First-principles data

compound	space group	case	observed	method	remark	result
monoclinic As₄S₃Te₃	Cm, no. 8	ultrathin sheet, 1L	-	HSE06@PBE	doubtful	electron affinity 4.9 eV
CsMgAgSe2	C2/m	neutral Ag vacancy, 30-atom cell	-	r2SCAN	-	net spin moment of the cell 0.999 μB; largest spin moment on one atom 0.270 μB
Ni2CuAl	I4/mmm	-	Ni2CuAl (alloy, Pm-3m): formation enthalpy -155.6 kJ/mol, or -0.4032 eV/atom (high-temperature direct reaction calorimetry)	PBEsol	-	formation energy -0.4 eV per atom
hexagonal Nb₃Te₄	P6₃/m, no. 176	I substituting for Te (6-fold site), 1/16 substitution	-	r2SCAN+rVV10+SOC	-	density of states within about 0.4 eV of the Fermi level 0.393 states/eV per atom
monoclinic AlCa₂GeP	P2₁/m, no. 11	neutral Al vacancy, 30-atom host supercell, chemical potentials taken from the elemental phases	-	HSE06	doubtful: it includes the strain energy of another functional's geometry	formation energy 2.3 eV
triclinic Ni₆Ir₂Mn(001)	P-1, no. 2	film 16.2 angstroms in thickness	-	r2SCAN	not the ground state	density of states within about 0.2 eV of the Fermi level 0.906 states/eV per atom; spin polarisation near the Fermi level -41.24 %; largest spin moment on one atom 3.530 μB
tetragonal Zr₄Al₄TeSe₃	I4mm, no. 107	-	-	PBEsol	-	formation energy -0.4 eV per atom
tetragonal Zn₄Y₃Sr	P4/mmm, no. 123	neutral Y vacancy (site 2 of 3), 32-atom host supercell, chemical potentials taken from the elemental phases	-	PBEsol	-	formation energy 1.9 eV
Cr₆Ta₇	-	(10-11) thin film, ~8 Å thick, outermost Cr replaced by W	-	HSE06	-	density of states within about 0.2 eV of the Fermi level 0.734 states/eV per atom
hexagonal Co₆LiGe₆	P6/mmm, no. 191	-	volume 13.12 Å³/atom (diffraction)	r2SCAN	-	volume 13 Å³ per atom
orthorhombic Ga₂InP₂Sb	Imm2, no. 44	-	-	PBEsol	-	volume 24 Å³ per atom
hexagonal Cu₄PtLa	P-6m2, no. 187	-	-	HSE06	-	density of states within about 0.4 eV of the Fermi level 0.377 states/eV per atom
tetragonal AlRu₃Ta₂(101)	P4/mmm, no. 123	film 11.8 angstroms in thickness	-	r2SCAN+SOC	-	work function 3.7 eV
Rb2PdH4	I4/mmm	(100) surface, 15.0 Å film	-	PET-OMAD-S (machine-learned potential)	-	surface energy 0.2 J/m²
orthorhombic Mo₂S₃Se	Pmc2₁, no. 26	ultrathin sheet, thickness of 4 layers	-	vdW-DF3-opt2	doubtful	ionization energy 6.0 eV
tetragonal Sc₂Ge(100)	P4/nmm, no. 129	film 10.1 angstroms in thickness	-	HSE03	-	work function 3.3 eV